First-principles data

HSE06 gives hexagonal LaH$_3$O$_3$ (space group P6$_3$/m, No. 176) a calculated largest energy gap near the Fermi level of 5.415 eV and a calculated energy gap between occupied and unoccupied states of 5.415 eV.
r2SCAN gives IrCo$_4$Pt intermetallic (space group C2, No. 5) a magnetic moment per atom of 1.35 Bohr magnetons per atom.
BLYP predicts that the (110) surface of RhPdZnAl (space group P4mm) (10.7 Å film) has a density of electronic states g(E) within roughly 0.2 eV on either side of the Fermi level of 0.331 states/eV per atom.
r2SCAN+SOC gives a neutral vacancy on the Ir sublattice (next to 6 Ir, 4 Sc and 4 Ti) in Sc$_3$TiIr$_4$ intermetallic (space group P4/mmm, No. 123) (32 atoms per supercell) a density of electronic states g(E) within roughly 0.4 eV on either side of the Fermi level of 0.448 states/eV per atom.
r2SCAN+D3(BJ) gives N replacing O in lanthanum titanium trioxide (LaTiO$_3$) (space group R-3c, No. 167) (1 out of 18) a ΔE$_{sub}$ of 2.11 eV.
PBEsol predicts that the iron copper selenide FeCu$_4$Se$_4$ (space group I-42m, No. 121) has a magnetic moment per atom of 0.44 Bohr magnetons per atom.
r2SCAN gives a neutral W-on-Ag antisite (next to 4 Ag, 6 Mo and 2 W) in WMoIrAg (space group Pmm2) (32-atom cell) a density of electronic states g(E) within roughly 0.4 eV on either side of the Fermi level of 0.681 states/eV per atom.
HSE06 predicts that a (0001) surface slab of Mg$_2$CuAl intermetallic (with a thickness of about 13 Å, orientation given in the ordered crystal's own axes) (remark: doubtful) has an E$_{vac}$ − E$_F$ of 2.80 eV.
PBEsol predicts that the potassium samarium sulfide KSmS$_2$ (space group R-3m, No. 166) has a density of electronic states g(E) within roughly 0.2 eV on either side of the Fermi level of 2.171 states/eV per atom, a mean Fermi speed of 0.506 10⁵ m/s, a spin polarization ratio near the Fermi energy of 100 % and a maximum site-projected spin moment of 5.229 Bohr magnetons.
HSE06 predicts that a (110)-oriented surface of cerium disilicide (CeSi$_2$) (space group I4$_1$/amd, No. 141) (8.6 Å thick film) has a calculated energy band gap of 0.00 eV. When bulk CeSi2 (I41/amd) is measured, the band gap is 0 eV (a metal, no gap).
OFR2 predicts that RuWPt$_4$Al$_8$ intermetallic (space group C2/m, No. 12) has an atomic volume of 15.3 Å³ per atom.
r2SCAN predicts that S replacing O in anti-ThCr2Si2-type La$_2$BiO$_2$ (1 out of 10) has a lattice parameter a of 4.139 Å, a unit cell dimension c of 14.32 Å, a mean dopant-site bond length (CN = 4) of 2.647 Å and a ΔV/V (per-atom volumes) of 3.723 %.